Simulation summary

At the HSE level, Cd5S2Se3 (space group R3m) (+1% biaxial strain in the (0001) plane, other dimensions held) (remark: without LO-TO splitting) shows a highest optical phonon frequency at Γ of 284 cm⁻¹.
According to PET-OMAD-S (machine-learned potential), trigonal Cu$_2$Ga$_3$ (space group P$\bar{3}$m1) (remark: without LO-TO splitting) has a highest optical phonon frequency at Γ of 220 cm⁻¹.
According to r²SCAN, Ag2CrInO4 (space group C2/m) (remark: not the ground state) has a Voigt–Reuss–Hill shear modulus of 37.73 GPa, an isotropic Young's modulus in the Voigt–Reuss–Hill (VRH) scheme of 104.0 GPa, a largest normal-mode wavenumber at the simulation cell's Brillouin-zone center of 661.3 cm⁻¹, a largest on-site spin moment of 2.628 μ_B, a VRH Poisson's ratio of 0.378 and a longitudinal wave velocity of the polycrystalline aggregate of 5.255 km/s.
At the optB86b-vdW level, LiSi2P3 (space group Imm2) shows a formation enthalpy of -0.31 eV per atom.
At the LDA level, rhombohedral CaI$_2$ (space group R$\bar{3}$m) shows a volume of 37.4 Å³ per atom.
According to HSE, Heusler VNi$_2$Sn (space group Fm$\bar{3}$m) has an electronic DOS in a window of about ±0.2 eV centered on the Fermi energy of 0.492 states/eV per atom, a spin polarization around the Fermi energy of 22.43 % and a largest on-site spin moment of 2.193 μ_B.
At the HSE level, orthorhombic Y$_2$AlSi$_2$ (space group Immm) shows a volume of 20.2 Å³ per atom. When Y2AlSi2 (Immm) is measured, the volume is 20.17 Å³/atom (diffraction).
According to MACE-MPA-0 (machine-learned potential), trigonal Cu$_3$Ir$_4$Sn$_2$ (space group P$\bar{3}$m1) has an elastic stiffness coefficient c$_{11}$ of 308.1 GPa, an elastic stiffness coefficient c$_{12}$ of 180.7 GPa, an elastic stiffness coefficient c$_{13}$ of 147.0 GPa, an elastic stiffness coefficient c$_{33}$ of 302.8 GPa and an elastic stiffness coefficient c$_{44}$ of 23.22 GPa.